* La₄Ba₃O₉ (space group No. 146): HSE06 (remark: without LO-TO splitting) ω_max(Γ) 600 cm⁻¹
* Ga₂MnS₄ (space group No. 82): r2SCAN+rVV10 cell volume per atom 21.4 A^3/atom [observed: Ga2MnS4 (C2/c): volume 20.77 Å³/atom (diffraction)]
* Pd₃Ca₂Ge (space group No. 166): r2SCAN density ρ 6.99 g cm⁻³, E_compound − E_competing phases -17 meV/atom, cohesive energy Ec 4.20 eV atom⁻¹, DOS at EF 0.26 per eV per atom
* Sc3Ag (space group Imma): r2SCAN density ρ 4.52 g cm⁻³, E_compound − E_competing phases 16 meV/atom, DOS at EF 0.35 per eV per atom
* Ir₂Nd₅O₁₂ (space group No. 12): r2SCAN cell volume per atom 14.7 A^3/atom
* ScW2 (space group Fd-3m), (110) surface: r2SCAN surface energy 2.61 J/m²
* AlGa₂Ti₄Ge₅ (118) surface (space group No. 119): PBEsol surface energy 1.59 J/m²
* delafossite GaCuO₂ (space group No. 166): DD-r2SCANH with spin-orbit coupling lowest direct band-to-band transition energy minus band gap in DD-r2SCANH 1.30 eV
* MoTiN₂ (10-11) surface (space group No. 194): r2SCAN surface energy 1.15 J/m²
* Nb₇TaLi₂₄O₃₂ (space group No. 160): HSE06 formation enthalpy -2.51 eV atom⁻¹
* Al₂Si₂O₇ (space group No. 15): r2SCAN+rVV10 equilibrium crystal shape (ECS) elongation 1.21, flatness of the equilibrium crystal shape 1.17, fraction of the Wulff shape covered by the predominant {hkl} family 56 %, Wulff-averaged surface energy 1.47 J/m², formation energy of a 5 nm nanoparticle -3.065 eV atom⁻¹, Wulff shape sphericity Ψ 0.886
* InGaS3 (space group Cmc21): the study of doping limits (r2SCAN+rVV10, against HSE06's band edges) n-type Fermi-level limit below EC -0.15 eV, VBM-referenced Fermi energy at the hole-doping limit 0.61 eV
* Cd₂HgS₃ (space group No. 9): HSE06+D3 formation enthalpy -0.57 eV atom⁻¹
* Ti₂Sc₂O₇ (space group No. 227): HSEsol calculated minimum direct band gap 4.01 eV, density ρ 4.33 g cm⁻³, E_compound − E_competing phases 85 meV/atom
* W₂NdCsO₈ (space group No. 15): r2SCAN (remark: 4f moments left out) total magnetic moment per atom 0.00 Bohr magnetons per atom
* Pd₄Gd₃Si₄ (space group No. 71): r2SCAN+rVV10 (remark: the magnetic order is undecided) max. atomic moment 7.12 μB, saturation magnetisation μ_0M_s 0.44 T, abs((N_↑ − N_↓)/(N_↑ + N_↓)) at EF 26 %, energy change from FM to the most stable non-FM ordering -1 meV per magnetic atom
* Mn23B6 (space group Fm-3m), (111) surface: r2SCAN (remark: on the second side of (111), nearest to Mn) r2SCAN E_act for H₂O_ads dissociation 0.52 eV, TS energy for H₂O bond scission calculated with the r2SCAN meta-GGA -0.223 eV
* In₆Ca₂SrO₁₂ (space group No. 174): the study of doping limits (r2SCAN, against HSE06's band edges) n-type Fermi-level limit below EC 0.89 eV, VBM-referenced Fermi energy at the hole-doping limit 1.28 eV
* C14 Laves phase Fe₂Ti (space group No. 194): r2SCAN cell volume per atom 13.3 A^3/atom [observed: volume 13.00 Å³/atom (diffraction)]
* B3 BeS: r2SCAN+rVV10 incompressibility 99 GPa [observed: bulk modulus 105 GPa]
* CaFe(CO3)2 (space group P-1): r2SCAN+U formation enthalpy -2.06 eV atom⁻¹
* Rh₅Sc₂P₂ (space group No. 123): r2SCAN cell volume per atom 14.9 A^3/atom
* InNi₆Te₂ (space group No. 107): LDA incompressibility 141 GPa
* 8H-SiC: GW (G₀W₀@r2SCAN) calculated bandgap energy 3.02 eV [observed: band gap 2.86 eV (8H, indirect, exciton gap)]